D022 NbAl3 (space group I4/mmm), +3.6% uniaxial strain along [001], other dimensions held by DFT (r2SCAN) -> electronic density of states near the Fermi level (within about 0.2 eV) 0.127 states/eV per atom, strain energy per atom 17.42 meV/atom, tension-positive uniaxial stress 9.612 GPa
HfNbTi2Si4 (space group Pmmm), P = 5 GPa by RPBE -> electronic density of states near the Fermi level (within about 0.2 eV) 0.549 states/eV per atom
BiFeO3 (BFO) (space group R3m) by revPBE -> electronic density of states near the Fermi level (within about 0.2 eV) 0.523 states/eV per atom, spin polarization P close to the Fermi level -57.06 %, largest atomic spin magnetic moment 2.712 μB; vs experimental value: BiFeO3 (rhombohedrally distorted perovskite, R3c): ordered moment = 4.11 μB (single crystal, for Fe)
NbMoS3 (space group P21/m) by DFT (PBE) -> electronic density of states near the Fermi level (within about 0.2 eV) 0.361 states/eV per atom
TaNbN2 (space group P-6m2) by vdW-DF-C09 -> electronic density of states near the Fermi level (within about 0.2 eV) 0.072 states/eV per atom
Ta2CuAl (space group Pmmm) by DFT (PBEsol) -> electronic density of states near the Fermi level (within about 0.2 eV) 0.533 states/eV per atom, avg. Fermi velocity vF 4.119 10⁵ m/s
Re2Co4TlGa (space group R-3m), same cell size and shape as Mn2Co4TlGa by DFT (r2SCAN) -> electronic density of states near the Fermi level (within about 0.2 eV) 0.430 states/eV per atom, spin polarization P close to the Fermi level 56.52 %, largest atomic spin magnetic moment 1.527 μB
SmMn2Si2 (space group I4/mmm), -2% biaxial strain in the (001) plane by DFT (LDA) -> electronic density of states near the Fermi level (within about 0.2 eV) 2.392 states/eV per atom, spin polarization P close to the Fermi level 80.14 %, largest atomic spin magnetic moment 5.378 μB
Y2RhZn (space group P4/mmm), (001) in-plane biaxial strain of +1.5% by DFT (PBEsol) (remark: doubtful) -> electronic density of states near the Fermi level (within about 0.2 eV) 0.732 states/eV per atom, avg. Fermi velocity vF 4.396 10⁵ m/s
TiMo3N2 (space group Imm2) by AM05 -> electronic density of states near the Fermi level (within about 0.2 eV) 0.386 states/eV per atom
WReTe4 (space group P-6m2) by DFT (LDA) -> electronic density of states near the Fermi level (within about 0.2 eV) 0.632 states/eV per atom, largest atomic spin magnetic moment 0.000 μB
Zr2Ge2TeO (space group P4mm), P = 10 GPa by DFT (LDA) (remark: doubtful: the average over energy may be far from the value at the Fermi level itself, and can even change the other way) -> electronic density of states near the Fermi level (within about 0.2 eV) 0.160 states/eV per atom